Formula	Space group	Case	Method	Remark	Result	lab value
rhombohedral Cu2MgSr	#166	-	BEEF-vdW	-	average DOS within approximately ±0.2 eV of the Fermi level 0.478 states/eV per atom; avg. Fermi velocity vF 7.020 10⁵ m/s; direction-averaged Drude plasma frequency 5.720 eV; bare in-plane plasma frequency ωp,ab 6.352 eV; Drude plasma frequency for light polarized along c 4.178 eV; directionally averaged resistivity–mean free path product 12.30 10⁻¹⁶ Ω m²	-
CsI2	C2/m	+1% biaxial strain in the (100) plane	r2SCAN	-	strain energy per atom 0.396 meV/atom; mean in-plane stress (negative in compression) 0.112 GPa	-
BeZnS2	I-42d	-	DD-r2SCANH	-	calculated lowest direct band-gap energy E_dir 4.617 eV	-
tetragonal In2BPSb2	#119	-	PBEsol	-	V/N 25.5 Å³/atom	-
hexagonal Sc2SbBi	#194	at 4 GPa	HSE06	-	average DOS within approximately ±0.2 eV of the Fermi level 0.147 states/eV per atom	-
trigonal Ag2Cd2CaBa	#164	-	PBEsol	doubtful	Drude plasma frequency for light polarized along c 2.986 eV	-
trigonal GeBr2	#164	-	r2SCAN+rVV10	-	V/N 29.1 Å³/atom	GeBr2 (P21/c): volume = 30.49 Å³/atom (diffraction)
trigonal NiRuCaO6	#149	same cell size and shape as BaRuNiO6	PBEsol	-	average DOS within approximately ±0.2 eV of the Fermi level 0.448 states/eV per atom; near-EF spin polarization 83.61 %; maximum spin magnetic moment on a single atom 0.939 Bohr magnetons	-
open-framework Si (Si24)	#63	+1.6% [010] uniaxial strain	BEEF-vdW	-	lowest q = 0 optical phonon frequency ν_opt (minus sign if imaginary) 55.52 cm^-1	-
tetragonal Ag5MgSr	#119	-0.75% [001] uniaxial strain	r2SCAN	-	V/N 20.6 Å³/atom	-
rhombohedral Cu2PdLa	#160	-	r2SCAN+rVV10	-	V/N 19.0 Å³/atom	-
hexagonal Al3Pd2La	#191	-	r2SCAN+rVV10	-	average DOS within approximately ±0.2 eV of the Fermi level 0.426 states/eV per atom	-